Simulation summary

- PbO, nanosheet: r2SCAN lattice parameter a 4.722 Å, b-axis length 5.654 Å, thickness d from the bottommost to the topmost atom 2.717 Å
- monoclinic ordered Sn0.25Ge0.75Te (010) surface [Cm], 8.4 Å thin film: HSE06 calculated bandgap energy 0.84 eV
- monoclinic ZnSnMg6O8 [C2/m]: PBE one-third of the trace of the high-frequency dielectric tensor 4.545, n∞ (orientational average) 2.132
- tetragonal VTa2C3 [I4/mmm]: PET-OMat-S (machine-learned potential) single-crystal elastic constant C44 154.2 GPa, ν_VRH 0.245
- rhombohedral GaInO3 [R32]: RPBE+D3 atomic volume 11.7 Å³/atom; vs expt.: GaInO3 (P63/mmc): volume = 11.42 Å³/atom (diffraction)
- monoclinic ordered RuGe0.5Si0.5 [P21]: AM05 (remark: doubtful: the gap is so narrow that the bands may be crossed or inverted) calculated bandgap energy 0.12 eV; vs expt.: RuGe0.5Si0.5 (alloy, P213): band gap = 0.2 eV (electrical transport)
- W5Mo [Cmmm], (010) surface, 9.0 Å film: EAM (force field) surface energy σ 2.50 J m⁻²
- orthorhombic NiPdSi2 (100) surface [Pmn21], 11.9 Å thin film: PBEsol average distance from each atom to its closest neighbor 2.301 Å, extent of the slab's atomic coordinates along the surface normal 10.05 Å, minimum interatomic distance 2.206 Å
- tetragonal Hf3Si2 [P4/mbm], neutral vacancy on the Si sublattice, supercell size: 30 atoms, chemical potential limit: Hf-rich: PBEsol formation enthalpy 1.47 eV
- trigonal ordered MoSSe0.5Te0.5 [P3m1], neutral vacancy on the S sublattice (site 2 of 2), pure-element reservoirs, 24-atom supercell: PET-OMat-S+D3(BJ) (machine-learned potential) formation enthalpy 3.51 eV
- orthorhombic Ga2S3 (100) surface [Imm2], 5.4 Å thin film: MACE-MPA-0 (machine-learned potential) surface energy σ 0.39 J m⁻²
- Al, substitutional Pb, Pb doping level: 3.7%: PBE lattice parameter a 4.096 Å, average nearest-neighbor distance at the 12-coordinate dopant site 2.983 Å, per-atom volume change ΔV/V0 4.041 %
- orthorhombic Si2CGe (100) surface [Pmn21], 8.4 Å thin film: PBEsol average distance from each atom to its closest neighbor 1.997 Å, extent of the slab's atomic coordinates along the surface normal 8.118 Å, minimum interatomic distance 1.805 Å
- tetragonal ordered Ba0.5Sr0.5ZrO3 [I-42m]: rigid-ion Morse (force field) single-crystal elastic constant C44 77.80 GPa, ν_VRH 0.244, aggregate compressional wave velocity VP 7.081 km/s, speed of sound (shear waves, polycrystal) 4.121 km/s, θD from elastic constants 558.0 K
- monoclinic SnTiSe4 [P2/m], Bi at the Sn position, site fraction 1/4: PBE+D3(BJ) near-Fermi-level density of states (DOS, window half-width ≈ 0.4 eV) 0.336 states/eV per atom
- In4Li5, (0001)-oriented slab, approximately 9 Å thick, {111} in cubic notation, with zinc replacing the outermost lithium: PBEsol (remark: doubtful) near-Fermi-level density of states (DOS, window half-width ≈ 0.2 eV) 0.312 states/eV per atom
- orthorhombic SiC [Pmm2], (010) biaxial strain, ε∥ = +2.4%: PBE+D3 near-Fermi-level density of states (DOS, window half-width ≈ 0.4 eV) 0.143 states/eV per atom
- MgZnO2 [Cm], (010) surface, 4.9 Å film: PBEsol surface energy σ 1.28 J m⁻²
- monoclinic ordered In0.75Ga0.25Te0.5Se0.5 (100) surface [C2], 12.2 Å thin film: LDA (remark: doubtful: the cells may differ in a second way, such as a distortion that only some of them made, so their differences needn't come from the stated change) electron affinity 4.75 eV
- orthorhombic Ag2Na3Cl5 (010) surface [Immm], 8.3 Å thin film: PBE (remark: doubtful: it includes the strain energy of another functional's geometry) surface energy σ 0.12 J m⁻²
- monoclinic GeCSi6 [Pm]: optB88-vdW atomic volume 18.0 Å³/atom
- rhombohedral Al2Li3 (0001) surface [R-3m], 9.4 Å thin film: r2SCAN (remark: doubtful: it includes the strain energy of another functional's geometry) surface energy σ 2.05 J m⁻²
- Ge2SiC [Pmn21], (100) surface, 4.6 Å film: PBEsol surface energy σ 1.43 J m⁻²
- orthorhombic ordered WSi0.5Ge1.5 (010) surface [Amm2], 7.0 Å thin film: PBE average distance from each atom to its closest neighbor 2.570 Å, extent of the slab's atomic coordinates along the surface normal 5.095 Å, minimum interatomic distance 2.527 Å